| Formula | Symmetry | Case | Method | Remark | Result | measured |
|---|---|---|---|---|---|---|
| ordered Ba0.5Sr0.5Si2 | #164 | - | PBE+D4+U | - | volume 24 Å³ per atom | - |
| SnHfO4 | #166 | at 10 GPa | DFT-PBEsol | - | change in volume -3.808 % | - |
| ordered Co2Si0.75Ge0.25 | #6 | in the ferromagnetic phase | DFT-PBEsol | - | magnetic moment 0.2 μB per atom | - |
| Ti2ZrPb3O9 | #65 | - | DFT-PBE | doubtful: it includes the strain energy of another functional's geometry | formation energy -2.4 eV per atom | - |
| HfMoN2 | P-3m1 | - | PBEsol+SOC | - | calculated band gap 0.0 eV | - |
| CuCl2 | - | sheet, -1.5% uniaxial strain in its plane, at right angles to a shortest lattice vector | DFT (r2SCAN) | - | largest spin moment on one atom 0.545 μB | - |
| ordered Zr0.5Hf0.5O2 | #166 | in the unit cell of ZrTiO4 | DFT-PBEsol | without LO-TO splitting | highest zone-center phonon 654 cm⁻¹ | - |
| HfGeSiS6 | #3 | - | DFT (LDA) | doubtful: it includes the strain energy of another functional's geometry | formation energy -0.5 eV per atom | - |
| ordered Ge0.5Si0.5O2 | #216 | - | DFT-PBEsol | doubtful | hole mass (harmonic mean over directions) 1.701 m_e | - |
| CoIr | #166 | -2.4% isotropic strain within the (0001) plane | WC | - | density of states within about 0.4 eV of the Fermi level 1.255 states/eV per atom; largest spin moment on one atom 1.344 μB | - |
| ε-FeSi | #198 | (111) biaxial strain, ε∥ = +2%, ε⊥ = 0 | SevenNet-l3i5 (machine-learned potential) | - | energy relative to the unstrained cell 11.27 meV/atom; mean in-plane stress, positive in tension 7.824 GPa | - |
| ordered CuIn0.5Ga0.5O2 | #164 | - | SevenNet-0+D3(BJ) (machine-learned potential) | - | shear modulus (Hill average) 29.86 GPa; Young's modulus (Hill average) 83.63 GPa; elastic constant C11 166.2 GPa; elastic constant C12 90.90 GPa; elastic constant C13 113.5 GPa; elastic constant C33 404.3 GPa | - |
| BiS2 | #12 | +0.8% [100] uniaxial strain | SCAN | - | calculated band gap 1.2 eV | unstrained BiS2 (C2/m): optical gap 1.1 eV (at an unstated temperature, by UV-Vis-NIR spectroscopy) |
| Sc2InBN4 | R-3m | - | DFT-PBE | doubtful: it includes the strain energy of another functional's geometry | formation energy -0.4 eV per atom | - |
| wurtzite CdTe | - | from an initial WZ structure | PET-OMat-S (machine-learned potential) | - | bulk modulus 32 GPa | CdTe (zincblende, F-43m): bulk modulus 42 GPa (powder, high-pressure XRD) |
| InP3O9 | Cc | -1.5% biaxial strain in the (001) plane, other dimensions held | DFT (r2SCAN) | - | energy relative to the unstrained cell 3.553 meV/atom; mean in-plane stress, positive in tension -2.345 GPa | - |
| WS3 | #221 | +1.5% isotropic strain within the (001) plane | DFT (r2SCAN) | doubtful | lowest optical phonon at the zone centre (negative if imaginary) -107.6 cm⁻¹ | - |
| Ti2Ag5F13 | #12 | - | DFT-PBEsol | doubtful | hole mass (harmonic mean over directions) 3.885 m_e | - |
| CuAu-ordered Ga2AsSb | P-4m2 | on the lattice of Ga2PSb | PET-OMat-S (machine-learned potential) | - | shear modulus (Hill average) 32.80 GPa; Young's modulus (Hill average) 84.72 GPa; elastic constant C11 118.2 GPa; elastic constant C12 32.54 GPa; elastic constant C13 52.72 GPa; elastic constant C33 96.86 GPa | - |
| Li4AgF5 | R-3m | - | PET-MAD-S 1.6 (machine-learned potential) | without LO-TO splitting | highest zone-center phonon 610 cm⁻¹ | - |
| ordered Si0.5Ge0.5 | #156 | - | BLYP | - | volume 23 Å³ per atom | - |
| SrPbTi2O6 | P4/mmm | -3% uniaxial strain along [001] | DFT-PBE | - | lattice constant a 3.985 Å; lattice constant c 7.673 Å; density 6.630 g/cm³; mean distance to the nearest neighbour 2.116 Å; shortest distance from Pb to its first shell of neighbours 2.792 Å; longest distance from Pb to its first shell of neighbours 2.818 Å | - |
| Cd2ZnF2Br4 | #47 | - | DFT (r2SCAN) | - | formation energy -1.4 eV per atom | - |
| LuF3 | P-3m1 | +2.4% biaxial strain in the (0001) plane | DFT-PBE | - | lattice constant a 3.966 Å; density 6.672 g/cm³; mean distance to the nearest neighbour 2.221 Å; longest distance from F to its first shell of neighbours 2.415 Å; strain normal to the (0001) plane -0.305 % | unstrained LuF3 (Pnma): density 8.44 g/cm³ |